Calculated properties

According to r²SCAN+rVV10, PdGeTe3 (R-3m, #166) (spin-restricted) has a D_calc of 7.21 g/cm³, an E_coh per atom of 3.43 eV/atom and a N(EF) of 0.595 per eV per atom.
According to r²SCAN, Mo2Nb2O11 (P-1, #2) has a D_calc of 4.34 g/cm³, an energy relative to competing phases of 11 meV per atom and an E_coh per atom of 6.14 eV/atom.
At the r²SCAN+rVV10 level, Nb6I13F (C222_1, #20) shows a theoretical energy gap of 0.68 eV.
At the r²SCAN level, Mo2VCr2O12 (Pbcn, #60) shows a compression modulus of 44 GPa.
At the HSE06 level, BeCdTe2 (Pca2_1, #29) shows a valence-band Nv*K* at the HSE06 level of 1.0, a minimum effective mass of holes over all directions at the HSE06 level of 0.40 mₑ, a HSE06 hole effective mass along the heaviest direction of 0.77 mₑ, a smallest HSE06-calculated vertical energy distance from the hole band to the next band near the VB edge of 0.02 eV, an assured p-type complexity factor at the HSE06 level of 1.0 and an assured hole DOS mass mdh calculated with the HSE06 hybrid functional of 0.54 mₑ.
At the r²SCAN level, Ge2SiO6 (P4_2/mnm, #136) shows a magnetic moment of 0.00 μB per atom.
At the r²SCAN+D4 level, BiSbTeS2 (Pnma, #62) shows an average volume per atom of 27.7 Å³/atom.
At the r²SCAN level, Sc3SiB5 (Imma) shows an average volume per atom of 11.0 Å³/atom.
According to HSE06, InTaRu2 (Fm-3m, #225) has a theoretical smallest direct band-gap energy Eg,dir of 0.47 eV and a theoretical band gap in the presence of spin-orbit coupling of 0.26 eV.
According to r²SCAN+rVV10, CuGeAsTe (P-3m1, #164) has a D_calc of 5.89 g/cm³, an energy relative to competing phases of 120 meV per atom, an E_coh per atom of 3.41 eV/atom and a N(EF) of 0.38 per eV per atom.
At the HSE06 level, Mg6Sb2Te3 (I-4m2, #119) shows a theoretical smallest direct band-gap energy Eg,dir of 2.08 eV and a theoretical band gap in the presence of spin-orbit coupling of 1.88 eV.
At the r²SCAN+D4 level, V2O5 (Pnma, #62) shows an average volume per atom of 12.5 Å³/atom. In the lab, V2O5 (Pmmn) shows a volume of 12.91 Å³/atom (diffraction).
According to r²SCAN, ordered HfSb0.5As0.5 (P-6m2, #187) has a compression modulus of 111 GPa.
At the r²SCAN+U level, Li4MoO5 (P-1) shows an average volume per atom of 8.8 Å³/atom. Experimentally, Li4MoO5 (P-1) has a volume of 8.91 Å³/atom (diffraction).
According to r²SCAN, Ni3Zn18Si19P40 (P1) has a compression modulus of 94 GPa.
According to r²SCAN+rVV10, with faces that a learned potential relaxed and DFT didn't, Cu3Se2S (P6_3/mmc, #194) has a formation energy of a 5 nm nanoparticle from MLIP-relaxed slabs (no DFT relaxation) of -0.143 eV/atom.